Be12Cr in I4/mmm; SevenNet-0 (machine-learned potential); volume 8.2 Å³ per atom
Mo3NbNiTa in Cmm2, on the lattice of TiTaNbMo3; DFT (PBEsol); density of states within about 0.2 eV of the Fermi level 0.810 states/eV per atom
STeTi, sheet, +3% uniaxial strain along a shortest lattice vector, other dimensions held; BLYP (remark: doubtful); ionization potential 4.70 eV
ordered Cd0.5Zn0.5S0.75Se0.25 in P3m1, +1.5% biaxial strain in the (0001) plane; PBE0@PBE; computed band gap 2.96 eV
Co4Fe2PbSi in R-3m, +1% biaxial strain in the (0001) plane; RPBE; net moment 1.23 μB per atom
indium(II) telluride in C2/m; HSE06@PBE (remark: doubtful: the step to a band edge, which was taken from another method's bands, may not hold here); computed smallest direct gap 0.618 eV [experiment: InTe (I4/mcm): band gap 0.22 eV (polycrystal, optical absorption)]
marcasite-type RuP2 in Pnnm; r2SCAN0; computed smallest direct gap 2.676 eV
B2 CoFe; DFT (PBEsol); density of states within about 0.2 eV of the Fermi level 0.723 states/eV per atom; mean Fermi velocity 3.848 10⁵ m/s; spin polarisation near the Fermi level -56.16 %; largest spin moment on one atom 2.740 μB [experiment: ordered moment 3.05 μB (ordered CsCl type, for Fe, approximate)]
copper indium ditelluride in R-3m; PET-OMat-S (machine-learned potential); lowest optical phonon at the zone centre (negative if imaginary) 44.02 cm⁻¹
CuAlTi2O6 in R3; r2SCAN+D3(BJ); lowest optical phonon at the zone centre (negative if imaginary) 89.79 cm⁻¹
SSeSnZn in P-6m2, at 4 GPa; HSE06@PBE; computed band gap 0.65 eV
CdGeIn2O6 in P-6m2, at 5 GPa; DFT-LDA; density of states within about 0.2 eV of the Fermi level 0.089 states/eV per atom